Calculated properties

Within optB88-vdW, monoclinic CdHg5Se2Te4 (space group Cm, #8) (at a pressure of 3 GPa) is found to have a mean atomic volume of 32.9 Å3/atom.

Within rev-vdW-DF2, 1T-tantalum(IV) telluride (space group P-3m1, #164) is found to have a mean atomic volume of 28.0 Å3/atom. When TaTe2 (C2/m) is measured, the volume is 26.32 Å³/atom (diffraction).

Ba2S3 (space group Cmc21) was studied in GGA-PBEsol, where its mean atomic volume equals 28.2 Å3/atom.

Within PET-OMAD-S (machine-learned potential), fergusonite lanthanum orthoniobate (space group C2/c, #15) is found to have a mean atomic volume of 14.0 Å3/atom. Experimentally, it has a volume of 13.85 Å³/atom (diffraction).

Within AM05, monoclinic dibarium diphosphate (Ba2P2O7) (space group C2/m, #12) is found to have a mean atomic volume of 16.4 Å3/atom. Measurements on Ba2P2O7 (Pnma) find a volume of 16.33 Å³/atom (298 K, diffraction).

Within r²SCAN, InGaP2 (space group Pmc21) is found to have a mean atomic volume of 22.9 Å3/atom.

monoclinic La4AsPBr4 (space group C2/m, #12) was studied in r²SCAN+D3(BJ)-ATM, where its mean atomic volume equals 32.2 Å3/atom.

Within GGA-PBEsol, trigonal TiCr2SiC4 (space group P3m1, #156) is found to have a mean atomic volume of 10.7 Å3/atom.

tetragonal CaRhAlSi2 (space group I-4m2, #119) was studied in HSE, where its mean atomic volume equals 16.9 Å3/atom.

orthorhombic TiRu2PtAl2 (space group Cmmm, #65) was studied in PET-OMAD-S (machine-learned potential), where its mean atomic volume equals 13.7 Å3/atom.

Within vdW-DF3-opt2, tetragonal AuAg3 (space group I4/mmm, #139) is found to have a mean atomic volume of 17.2 Å3/atom.

Within r²SCAN, rhombohedral lithium nitrate (LiNO3) (space group R-3c, #167) is found to have a mean atomic volume of 9.4 Å3/atom.

Within MS0, Ti3Mo2WB6 (space group C2) is found to have a mean atomic volume of 10.2 Å3/atom.

Within PET-OMAD-S (machine-learned potential), cubic lithium zinc antimonide is found to have a mean atomic volume of 20.8 Å3/atom.

orthorhombic VRuPtAu (space group Pmmm, #47) was studied in r²SCAN (remark: doubtful), where its mean atomic volume equals 14.9 Å3/atom.

hexagonal Ta3GaC2 (space group P63/mmc, #194) was studied in GGA-PBEsol, where its mean atomic volume equals 12.9 Å3/atom.